Simulation summary

At the DFT-PBEsol level, manganese tungstate (MnWO4) [P2/c] shows a calculated least direct gap of 1.22 eV.
At the DFT-HSE06 level, Mg48Si34O85(OH)62 [Pm] shows a calculated least direct gap of 6.29 eV.
At the B3LYP level, Na5Al3F14 [P4/mnc] shows a calculated least direct gap of 9.14 eV.
In experiments on Cu3N (Pm-3m), the smallest direct gap is 1.77 eV (direct Tauc gap, N-rich film sputtered in N2+Ar at 3.5 Pa, surface oxidised, transmission). At the LC-ωPBE level, cubic copper nitride (geometry: r2SCAN) shows a calculated least direct gap of 5.55 eV.
According to PBE0, cotunnite-type CaH2 [Pnma] has a calculated least direct gap of 5.60 eV.
According to QSGW, Ba2BiInSe5 [Cmc21] (cell and ions relaxed in r2SCAN+rVV10) has a calculated least direct gap of 2.74 eV.
According to HSE06 with spin-orbit coupling, Ag2MoI4O14 [C2/c] (on the r2SCAN structure) has a calculated least direct gap of 3.26 eV.
According to HSEsol, rocksalt potassium hydride has a calculated least direct gap of 4.35 eV.
At the HSE06+D3 level, Na3MoO4Cl [P4/nmm] shows a calculated least direct gap of 6.10 eV.
Measurements on ZrS3 (P21/m) find a smallest direct gap of 2.57 eV (ZrSe3 type, single crystal, E perpendicular to b, optical absorption). At the rVV10 level, ZrS3 [P21/m] shows a calculated least direct gap of 1.27 eV.
In the lab, Tl2Hg3Te4 (C2/c) shows an optical gap of 0.9 eV (at an unstated temperature). According to LAK, Tl2Hg3Te4 [C2/c] (cell and ions relaxed in r2SCAN+rVV10) has a calculated least direct gap of 1.08 eV.
In experiments on ScN (Fm-3m), the smallest direct gap is 2.1 eV (rock-salt). At the HSE06+D3 level, rock-salt ScN [Fm-3m] shows a calculated least direct gap of 1.92 eV.